Computed values

OSr in Pm3̄m; r2SCAN; high-frequency dielectric constant ε∞ 4.09; lattice contribution to the static dielectric constant 49.7; optical index n 2.02; optical anisotropy Δn 0.000; optical reflectivity at photon energies below Eg 0.114; electronic part of the polarisability (αel) 3.62 Å³ per formula unit [experiment: OSr (Fm-3m): electronic permittivity = 3.31 (square of refractive index, labelled sodium D line), refractive index = 1.87 (at 589.3 nm, 293 K)]
Ag₃F₇Mn in Cm; HSE06; high-frequency dielectric constant ε∞ 4.86; optical index n 2.20; optical anisotropy Δn 1.308; optical reflectivity at photon energies below Eg 0.141; electronic part of the polarisability (αel) 20.5 Å³ per formula unit
P₂RbS₇V in C2; r2SCAN+rVV10 and HSE06; high-frequency dielectric constant ε∞ 4.81; lattice contribution to the static dielectric constant 5.74; optical index n 2.19; optical anisotropy Δn 0.439; optical reflectivity at photon energies below Eg 0.140; electronic part of the polarisability (αel) 35.0 Å³ per formula unit
BaIn₂La₂S₇ in Pbam; r2SCAN; high-frequency dielectric constant ε∞ 6.36; lattice contribution to the static dielectric constant 17.5; optical index n 2.52; optical anisotropy Δn 0.029; optical reflectivity at photon energies below Eg 0.187; electronic part of the polarisability (αel) 45.7 Å³ per formula unit
AlFe₄Si₂V in R3̄m; HSE06; high-frequency dielectric constant ε∞ 20.4; optical index n 4.52; optical anisotropy Δn 0.030; optical reflectivity at photon energies below Eg 0.407; electronic part of the polarisability (αel) 17.7 Å³ per formula unit
MgV3O7 in Pnma; HSE06; high-frequency dielectric constant ε∞ 3.65; optical index n 1.91; optical anisotropy Δn 0.064; optical reflectivity at photon energies below Eg 0.098; electronic part of the polarisability (αel) 14.7 Å³ per formula unit
AsO₇P₂ in P1; HSE06; high-frequency dielectric constant ε∞ 2.88; optical index n 1.70; optical anisotropy Δn 0.066; optical reflectivity at photon energies below Eg 0.067; electronic part of the polarisability (αel) 11.5 Å³ per formula unit
BaO₆PbSi₂ in Cmcm; r2SCAN; high-frequency dielectric constant ε∞ 3.19; lattice contribution to the static dielectric constant 6.39; optical index n 1.79; optical anisotropy Δn 0.074; optical reflectivity at photon energies below Eg 0.080; electronic part of the polarisability (αel) 15.8 Å³ per formula unit
α-AlH₆Li₃; r2SCAN; high-frequency dielectric constant ε∞ 3.47; lattice contribution to the static dielectric constant 5.51; optical index n 1.86; optical anisotropy Δn 0.029; optical reflectivity at photon energies below Eg 0.091; electronic part of the polarisability (αel) 9.34 Å³ per formula unit
CdZn3Te4 in P-43m; r2SCAN and r2SCAN+rVV10; high-frequency dielectric constant ε∞ 7.78; lattice contribution to the static dielectric constant 2.69; optical index n 2.79; optical anisotropy Δn 0.000; optical reflectivity at photon energies below Eg 0.223; electronic part of the polarisability (αel) 39.3 Å³ per formula unit
Ba2CaIn2P4 in C2/m; r2SCAN and r2SCAN+rVV10; high-frequency dielectric constant ε∞ 9.15; lattice contribution to the static dielectric constant 11.3; optical index n 3.03; optical anisotropy Δn 0.153; optical reflectivity at photon energies below Eg 0.253; electronic part of the polarisability (αel) 42.1 Å³ per formula unit
ZrS3 in P21/m; HSE06; high-frequency dielectric constant ε∞ 6.53; optical index n 2.56; optical anisotropy Δn 0.501; optical reflectivity at photon energies below Eg 0.191; electronic part of the polarisability (αel) 13.0 Å³ per formula unit
LaSeF in P-6m2; HSE06; high-frequency dielectric constant ε∞ 5.52; optical index n 2.35; optical anisotropy Δn 0.090; optical reflectivity at photon energies below Eg 0.162; electronic part of the polarisability (αel) 9.22 Å³ per formula unit
O₅Pb₂W in C2/m; HSE06; high-frequency dielectric constant ε∞ 4.03; optical index n 2.01; optical anisotropy Δn 0.105; optical reflectivity at photon energies below Eg 0.112; electronic part of the polarisability (αel) 16.9 Å³ per formula unit
Sr2InAlO5 in Cmc21; HSE06; high-frequency dielectric constant ε∞ 3.41; optical index n 1.85; optical anisotropy Δn 0.064; optical reflectivity at photon energies below Eg 0.088; electronic part of the polarisability (αel) 13.2 Å³ per formula unit
LiBaF3 in Pm-3m; r2SCAN; high-frequency dielectric constant ε∞ 2.50; lattice contribution to the static dielectric constant 10.5; optical index n 1.58; optical anisotropy Δn 0.000; optical reflectivity at photon energies below Eg 0.051; electronic part of the polarisability (αel) 5.03 Å³ per formula unit [experiment: refractive index = 1.544 (powder, at 589 nm, grain immersion)]
Mg₂O₃Zn in Cmc2₁; r2SCAN; high-frequency dielectric constant ε∞ 3.17; lattice contribution to the static dielectric constant 3.37; optical index n 1.78; optical anisotropy Δn 0.024; optical reflectivity at photon energies below Eg 0.079; electronic part of the polarisability (αel) 7.10 Å³ per formula unit
CoLa₂O₁₂Sr₂W₂ in R3̄m; r2SCAN+U and PBEsol+U (remark: has imaginary modes); high-frequency dielectric constant ε∞ 5.16; optical index n 2.27; optical anisotropy Δn 0.125; optical reflectivity at photon energies below Eg 0.151; electronic part of the polarisability (αel) 33.5 Å³ per formula unit; largest ωLO among the polar modes 869 cm^-1
ErISe in Pmmn; r2SCAN and r2SCAN+rVV10; high-frequency dielectric constant ε∞ 5.05; lattice contribution to the static dielectric constant 5.06; optical index n 2.25; optical anisotropy Δn 0.247; optical reflectivity at photon energies below Eg 0.147; electronic part of the polarisability (αel) 14.0 Å³ per formula unit
Sc3GaO6 in R-3; r2SCAN; high-frequency dielectric constant ε∞ 4.18; lattice contribution to the static dielectric constant 9.75; optical index n 2.04; optical anisotropy Δn 0.015; optical reflectivity at photon energies below Eg 0.118; electronic part of the polarisability (αel) 14.0 Å³ per formula unit
CuHfInSSe₂ in Cmcm; r2SCAN; high-frequency dielectric constant ε∞ 12.0; lattice contribution to the static dielectric constant 41.0; optical index n 3.46; optical anisotropy Δn 0.284; optical reflectivity at photon energies below Eg 0.304; electronic part of the polarisability (αel) 25.1 Å³ per formula unit
O₁₂Y₄Zr₃ in P1̄; r2SCAN; high-frequency dielectric constant ε∞ 4.21; lattice contribution to the static dielectric constant 14.7; optical index n 2.05; optical anisotropy Δn 0.056; optical reflectivity at photon energies below Eg 0.119; electronic part of the polarisability (αel) 31.1 Å³ per formula unit
CuDyS₂ in Pnma; HSE06; high-frequency dielectric constant ε∞ 6.39; optical index n 2.53; optical anisotropy Δn 0.136; optical reflectivity at photon energies below Eg 0.188; electronic part of the polarisability (αel) 12.6 Å³ per formula unit
MgCN2 in P63/mmc; HSE06; high-frequency dielectric constant ε∞ 3.20; optical index n 1.79; optical anisotropy Δn 0.509; optical reflectivity at photon energies below Eg 0.080; electronic part of the polarisability (αel) 4.39 Å³ per formula unit
F₆NaRb₂Rh in Fm3̄m; r2SCAN; high-frequency dielectric constant ε∞ 2.32; lattice contribution to the static dielectric constant 3.23; optical index n 1.52; optical anisotropy Δn 0.000; optical reflectivity at photon energies below Eg 0.043; electronic part of the polarisability (αel) 11.1 Å³ per formula unit
Ag₅LaS₄ in C2/m; r2SCAN (remark: has imaginary modes); high-frequency dielectric constant ε∞ 8.23; optical index n 2.87; optical anisotropy Δn 0.202; optical reflectivity at photon energies below Eg 0.233; electronic part of the polarisability (αel) 37.5 Å³ per formula unit; largest ωLO among the polar modes 293 cm^-1
AlAsO₆V in P4₂nm; HSE06; high-frequency dielectric constant ε∞ 4.82; optical index n 2.20; optical anisotropy Δn 0.146; optical reflectivity at photon energies below Eg 0.140; electronic part of the polarisability (αel) 11.1 Å³ per formula unit
CoH₂Na₂O₆P₂ in P2₁2₁2₁; HSE06; high-frequency dielectric constant ε∞ 2.56; optical index n 1.60; optical anisotropy Δn 0.032; optical reflectivity at photon energies below Eg 0.053; electronic part of the polarisability (αel) 12.1 Å³ per formula unit
orthorhombic BiO₄Ta; r2SCAN; high-frequency dielectric constant ε∞ 5.35; lattice contribution to the static dielectric constant 52.1; optical index n 2.31; optical anisotropy Δn 0.063; optical reflectivity at photon energies below Eg 0.157; electronic part of the polarisability (αel) 11.8 Å³ per formula unit
Ba₃InLaS₆ in R3̄c; r2SCAN and r2SCAN+rVV10; high-frequency dielectric constant ε∞ 5.42; lattice contribution to the static dielectric constant 9.46; optical index n 2.33; optical anisotropy Δn 0.107; optical reflectivity at photon energies below Eg 0.159; electronic part of the polarisability (αel) 42.8 Å³ per formula unit
monoclinic Gd₂O₃; r2SCAN and HSE06; high-frequency dielectric constant ε∞ 4.05; lattice contribution to the static dielectric constant 20.3; optical index n 2.01; optical anisotropy Δn 0.039; optical reflectivity at photon energies below Eg 0.113; electronic part of the polarisability (αel) 8.71 Å³ per formula unit [experiment: refractive index = 2.04 (B, at 589 nm); Gd2O3 (Ia-3): electronic permittivity = 4.41 (square of refractive index)]
GeLi₄O₄ in Cmcm; HSE06; high-frequency dielectric constant ε∞ 2.73; optical index n 1.65; optical anisotropy Δn 0.034; optical reflectivity at photon energies below Eg 0.061; electronic part of the polarisability (αel) 7.48 Å³ per formula unit